Computed values

Q: What does r²SCAN+rVV10 give for tetragonal ZnSrBa [P4/nmm]?
A: The shear modulus is 11 GPa and the Young's modulus is 28 GPa.

Task: estimate the anisotropic Eliashberg theory in r²SCAN result for Tb2Mg3Ni2 [Cmmm].
Answer: superconducting temperature by anisotropic Eliashberg theory in r2SCAN, with any correction for spin-orbit coupling 0.4 K

Task: estimate the r2SCAN result for orthorhombic NiZr2Si [Amm2].
Answer: bulk modulus 143 GPa

Q: What does r2SCAN give for orthorhombic InCdAg2 [Pmm2]?
A: The shear modulus is 27 GPa and the Young's modulus is 74 GPa.

Q: What does G₀W₀@r²SCAN, before the exciton give for rock-salt calcia?
A: The calculated band gap by G0W0, before the exciton is 6.45 eV.

Q: What does HSE06 give for kesterite-type copper zinc tin sulfide?
A: The volume is 20.2 Å³/atom.
In the lab, Cu2ZnSnS4 (I-4) shows a volume of 20.02 Å³/atom (293 K, diffraction).

Q: What does r2SCAN give for orthorhombic Mo3B4 [Immm]?
A: The spread of the superconducting gap over the Fermi surface in r2SCAN, with any correction for spin-orbit coupling is 49 %, the London penetration depth without defects in r2SCAN, with any correction for spin-orbit coupling is 44 nm, the coherence length without defects in r2SCAN, with any correction for spin-orbit coupling is 33 nm, the product of λ and the phonons' mean square energy in r2SCAN, with any correction for spin-orbit coupling is 1064 meV² and the logarithmic mean energy of the phonons that couple is 25.5 meV.

Q: What does r²SCAN+rVV10 give for tetragonal strontium phosphide [I-42d]?
A: The net moment is 0.00 μB/atom.

Q: What does the Bethe-Salpeter equation for an X-ray absorption spectrum (on r²SCAN's bands) give for orthorhombic InBi3O7 [C222_1] (remark: at one of O's 5 sites)?
A: The cross-section at the first peak of the O K edge by the Bethe-Salpeter equation is 1.48 Mb.

Task: estimate the r2SCAN result for orthorhombic BiSc2Dy [Cmcm].
Answer: volume 26.4 Å³/atom

Q: What does r2SCAN give for the (100) monoclinic La2C3N6 surface [C2/m]?
A: The surface energy is 0.43 J/m2.

Q: What does r2SCAN give for LaRu2C2 [I4/mmm] (spin-orbit: if heavy)?
A: The resistivity at 300 K of a square wire 8 nm wide in r2SCAN, with any correction for spin-orbit coupling is 48.5 μΩ cm.

Task: estimate the Boltzmann equation in r²SCAN+rVV10, with As's mass set to 31 result for chalcopyrite BeSiAs2 (temperature: 300, mass of: As, mass: 31.0).
Answer: mean lattice thermal conductivity at 300 K by the Boltzmann equation in r2SCAN, with one element's mass changed 109.53 W/(m K), lattice thermal conductivity in its best direction at 300 K by the Boltzmann equation in r2SCAN, with one element's mass changed 109.81 W/(m K), lattice thermal conductivity in its worst direction at 300 K by the Boltzmann equation in r2SCAN, with one element's mass changed 108.97 W/(m K), ratio of the best direction's lattice thermal conductivity to the worst's at 300 K by the Boltzmann equation in r2SCAN, with one element's mass changed 1.01, mean lattice thermal conductivity with one isotope of each element at 300 K by the Boltzmann equation in r2SCAN, with one element's mass changed 111.22 W/(m K) and mean width of the phonons, as a share of their frequency, at 300 K by the Boltzmann equation in r2SCAN, with one element's mass changed 0.26 %

Q: What does r²SCAN+rVV10 give for monoclinic Ga4CdAs4S [Cm]?
A: The volume is 22.9 Å³/atom.

Q: What does r²SCAN+rVV10 give for monoclinic PdTlF6 [C2/c]?
A: The energy of formation is -1.72 eV/atom.

Task: estimate the r²SCAN+rVV10 result for Al2Te2Se [Cc].
Answer: density 4.31 g/cm³, energy above competing phases 20 meV/atom and cohesive energy 3.70 eV/atom